Q: What does hybrid DFT (HSE06) give for cubic Ca<sub>3</sub>NF<sub>3</sub> (Pm-3m, cubic)?
A: The calculated minimum direct energy gap is 3.41 eV.

Task: estimate the DFT (r2SCAN) result for the (021) surface of Sr2HfS4 (Pbam).
Answer: specific surface energy 0.52 J/m²

Q: What does DFT (r2SCAN) give for tetragonal V<sub>7</sub>Cr (I4/mmm, tetragonal)?
A: The volume is 13.0 Å³ per atom.

Task: estimate the r2SCAN+rVV10 result for tetragonal ScCoC<sub>2</sub> (P4/nmm, tetragonal).
Answer: shear modulus G 117 GPa and E 299 GPa

Q: What does r2SCAN+rVV10 give for S<sub>i</sub> in tetragonal AgCu<sub>2</sub>SbTe<sub>4</sub> (I-42m, tetragonal) (remark: with the framework broken)?
A: The interstitial sulfur binding energy is -0.99 eV.

Q: What does DFT (r2SCAN) give for hexagonal V<sub>5</sub>Si<sub>3</sub>N(11-22) surface (P6<sub>3</sub>/mcm, hexagonal)?
A: The specific surface energy is 2.26 J/m².

Q: What does DFT (r2SCAN) give for orthorhombic Nb<sub>3</sub>GaSi(221) surface (Cmmm, orthorhombic)?
A: The workfunction is 4.48 eV.

Task: estimate the DFT (r2SCAN) result for monoclinic Ca<sub>2</sub>VN<sub>3</sub> (C2/c, monoclinic).
Answer: E<sub>form</sub> -1.41 eV atom⁻¹

Q: What does DFT (r2SCAN) give for the (001) surface of NbAu3 (Pmmn)?
A: The workfunction is 4.86 eV.

Task: estimate the r2SCAN+rVV10 result for Ca2Cu6P5 (I4/mmm).
Answer: shear modulus G 57 GPa and E 147 GPa

Q: What does HSE06 without dispersion (on r2SCAN+rVV10's structures) give for orthorhombic AsPO<sub>4</sub> (Pnma, orthorhombic) (scheme: MBD-FI, parts: layers)?
A: The exfoliation energy (HSE06, no vdW correction) is 27.8 meV Å⁻².

Q: What does r2SCAN+rVV10 give for monoclinic Sc<sub>5</sub>GeTe<sub>5</sub>(001) surface (C2/m, monoclinic)?
A: The workfunction is 4.50 eV.

Task: estimate the DD-RSH-CAM with spin-orbit coupling result for monoclinic YGa<sub>3</sub>N<sub>4</sub> (Cm, monoclinic).
Answer: calculated excess of the smallest direct bandgap over the fundamental bandgap at the DD-RSH-CAM level 0.28 eV

Task: estimate the hybrid DFT (HSE06) result for cubic Sr<sub>4</sub>Al<sub>6</sub>O<sub>12</sub>Se (I-43m, cubic).
Answer: calculated minimum direct energy gap 4.12 eV and calculated electronic band gap E<sub>g</sub> with SOC included 4.03 eV

Q: What does BEEF-vdW, on RPBE's structures give for the (001) surface of Ca2Rh3P3 (Immm)?
A: The CO adsorption energy (BEEF-vdW) is -1.05 eV.

Q: What does HSE06+D3 give for YTe7S16 (R-3m)?
A: The E<sub>form</sub> is -0.09 eV atom⁻¹.

Q: What does DD-RSH-CAM with spin-orbit coupling give for orthorhombic Sb<sub>2</sub>Se<sub>2</sub>S (Pnma, orthorhombic)?
A: The calculated electronic band gap is 1.47 eV.
Measurements on Sb2Se2S (alloy, Pnma) find a band gap of 1.25 eV (nanostructure, optical absorption).

Task: estimate the DFT (r2SCAN) result for tetragonal Zr<sub>2</sub>AlSi<sub>2</sub>(211) surface (P4/mbm, tetragonal).
Answer: specific surface energy 1.38 J/m²

Task: estimate the r2SCAN, against HSE06's band edges result for S<sub>i</sub> in orthorhombic barium tetratitanate (Pmmn, orthorhombic).
Answer: depth of the donor charge transition level from the CBM 1.60 eV, acceptor CTL w.r.t. VBM 2.87 eV and deepest defect level measured from the nearest band edge 1.84 eV

Q: What does DFT (r2SCAN) give for hexagonal yttrium indium oxide (P6<sub>3</sub>cm, hexagonal)?
A: The volume is 14.0 Å³ per atom.
In the lab, it shows a volume of 13.86 Å³/atom (diffraction).

Task: estimate the DFT (r2SCAN) result for rhombohedral Co<sub>4</sub>Zn<sub>2</sub>GaGe (R-3m, rhombohedral).
Answer: volume 11.5 Å³ per atom

Task: estimate the DFT (r2SCAN) result for monoclinic Cd<sub>24</sub>Zn<sub>7</sub>MnO<sub>32</sub> (Cm, monoclinic).
Answer: volume 15.1 Å³ per atom

Task: estimate the r2SCAN+rVV10 result for NiRu11O48 (P1).
Answer: theoretical density 3.76 g/cm^3, energy relative to competing phases 197 meV atom⁻¹ and cohesive energy E<sub>c</sub> 4.15 eV atom⁻¹

Task: estimate the DFT (r2SCAN) result for orthorhombic Lu<sub>2</sub>Cu<sub>2</sub>Ga<sub>3</sub> (Cmmm, orthorhombic).
Answer: magnetic moment per atom 0.00 μB/atom